Computed values

At the DFT (r2SCAN) level, RuO2 [P42/mnm] shows a density of electronic states g(E) within roughly 0.2 eV on either side of the Fermi level of 0.485 states/eV per atom, a Drude ħω_p (rms average over x, y and z) of 3.471 eV, an in-plane Drude plasma frequency of 3.517 eV, an intraband plasma frequency ωp (E ∥ c) of 3.377 eV, a bulk resistivity × MFP, directional mean of 13.57 10⁻¹⁶ Ω m² and a ρλ perpendicular to the c-axis of 13.31 10⁻¹⁶ Ω m². In experiments on it, the plasma energy is 5.22 eV (Drude term of Drude-Lorentz fit, bulk) and the plasma energy is 3.16 eV (in the basal plane, for light polarised along a, at 10 K and at room temperature, from optical reflectivity, on a single crystal).

At the DFT (PBEsol) level, ZrTaSi2 [R-3m, no. 166] shows a density of electronic states g(E) within roughly 0.2 eV on either side of the Fermi level of 0.583 states/eV per atom, an average band velocity magnitude at EF of 4.323 10⁵ m/s, an isotropic shear modulus μ (Hill approximation) of 58.71 GPa, a Hill-averaged Young's modulus of 155.0 GPa, an elastic tensor component C11 of 223.8 GPa and an elastic tensor component C12 of 80.83 GPa.